orthorhombic Sr2Ca2Sb2O in Imm2, #44 was studied in SevenNet-0 (machine-learned potential), where its bulk modulus equals 38 GPa. orthorhombic PdNiGeSi in Pmn21, #31 (+0.5% biaxial strain in the (100) plane) was studied in r²SCAN, where its volume equals 14.1 Å³/atom. Within GGA-PBEsol, HgFeAl4Se8 in F-43m is found to have a lattice constant a of 10.68 Å, a density of 5.434 g/cm³, a mean distance to the nearest neighbour of 2.508 Å, a shortest distance from Hg to its first shell of neighbours of 2.572 Å and a longest distance from Hg to its first shell of neighbours of 2.572 Å. monoclinic ordered Sb2S1.5Te1.5 in C2/m, #12 (-2.4% uniaxial strain along [001]) was studied in SevenNet-0+D3(BJ) (machine-learned potential), where its energy relative to the unstrained cell equals 1.479 meV/atom and its uniaxial stress, positive in tension equals -0.644 GPa. tetragonal ordered W0.75Mo0.25Ge0.25Si1.75 in I4mm, #107 (+1.5% biaxial strain in the (110) plane) was studied in GGA-PBE, where its density of states within about 0.4 eV of the Fermi level equals 0.175 states/eV per atom, its energy relative to the unstrained cell equals 8.740 meV/atom and its mean in-plane stress, positive in tension equals 6.830 GPa. orthorhombic ScWSiGe in Pmc21, #26 was studied in GGA-PBEsol, where its density of states within about 0.2 eV of the Fermi level equals 0.637 states/eV per atom. Within DFT-LDA, trigonal magnesium zinc bismuth iodide MgZnBiI in P3m1, #156 is found to have an elastic constant C11 of 37.75 GPa, an elastic constant C12 of 44.98 GPa, an elastic constant C13 of 18.39 GPa, an elastic constant C33 of 28.28 GPa and an elastic constant C44 of 5.37 GPa. Within GGA-PBEsol, orthorhombic ordered Fe2In0.5Al0.5B2 in Cmmm, #65 (remark: not the ground state) is found to have a net moment of 0.44 μB/atom. Within GGA-PBE, rhombohedral ordered Ga0.5Al1.5O3 in R-3, #148 (+2% uniaxial strain along [11-20], other dimensions held) is found to have a mean electron mass of 0.35 m_e. Within HSE, ScGaO3 in P63/mmc (+1.2% biaxial strain in the (11-20) plane) is found to have a calculated smallest direct gap of 4.686 eV. Within PBE+D3(BJ), CdPTe3 in C2/m (-3% biaxial strain in the (001) plane) is found to have a lattice constant a of 6.773 Å, a lattice constant b of 11.74 Å, a lattice constant c of 7.517 Å, a density of 6.106 g/cm³, a mean distance to the nearest neighbour of 2.519 Å and a shortest distance from Cd to its first shell of neighbours of 2.969 Å. monoclinic ordered In0.25Ga0.75P0.75As0.25 in Cm, #8 (-1% biaxial strain in the (001) plane) was studied in PET-OMat-S (machine-learned potential), where its energy relative to the unstrained cell equals 1.755 meV/atom and its mean in-plane stress, positive in tension equals -1.258 GPa. A freestanding sheet of barium tin oxide Ba3SnO4 (+2% uniaxial strain along a shortest lattice vector) was studied in PW91 (remark: doubtful), where its ionization energy equals 3.44 eV. Within GGA-PBEsol, tetragonal BaPCl in I4mm, #107 is found to have a calculated band gap of 0.15 eV. Mn2SeTe in P-6m2 (-3.6% uniaxial strain along [0001]) was studied in LAK, where its calculated band gap equals 0.40 eV. Experiment gives Mn2SeTe (alloy, P63mc) a band gap of 2.7 eV (film, UV-visible optical transmission). orthorhombic ordered W0.5Mo0.5O3 in Amm2, #38 (+2.4% shear strain between [100] and [010]) was studied in HSE06@PBE, where its calculated smallest direct gap equals 2.917 eV. trigonal mercury telluride HgTe in P3221, #154 was studied in PET-OMAD-S (machine-learned potential), where its volume equals 29.9 Å³/atom. Measurements on HgTe (F-43m) find a volume of 33.85 Å³/atom (diffraction). A sheet of WPCl (+1% biaxial strain in its plane) was studied in GGA-PBEsol, where its mean distance to the nearest neighbour equals 2.457 Å, its height between the outermost atoms equals 3.322 Å, its shortest distance from Cl to its first shell of neighbours equals 2.472 Å and its longest distance from Cl to its first shell of neighbours equals 2.472 Å. orthorhombic hafnium tin oxide HfSnO4 in Cmmm, #65 (+1% biaxial strain in the (001) plane) was studied in DFT-LDA, where its calculated smallest direct gap equals 2.184 eV. Within DFT-LDA, LiInO2 in I41/amd (+1.2% biaxial strain in the (001) plane) is found to have an energy relative to the unstrained cell of 2.351 meV/atom and a mean in-plane stress, positive in tension of 2.943 GPa. cubic Laves phase HfZn2 was studied in PET-OMat-S (machine-learned potential), where its bulk modulus equals 110 GPa. Within GGA-PBE, orthorhombic scandium iron platinum phosphide ScFe3Pt3P4 in Amm2, #38 (spins alternating (001) planes) is found to have a density of 10.32 g/cm³ and a mean distance to the nearest neighbour of 2.307 Å. fcc Cu was studied in DFT-LDA, where its bulk modulus equals 189 GPa. In experiments on Cu (Fm-3m), the bulk modulus is 140 GPa (fcc). cubic ordered Sn0.375Si0.625 in P-43m, #215 (at 2 GPa) was studied in PBE+D3(BJ), where its volume equals 24.3 Å³/atom.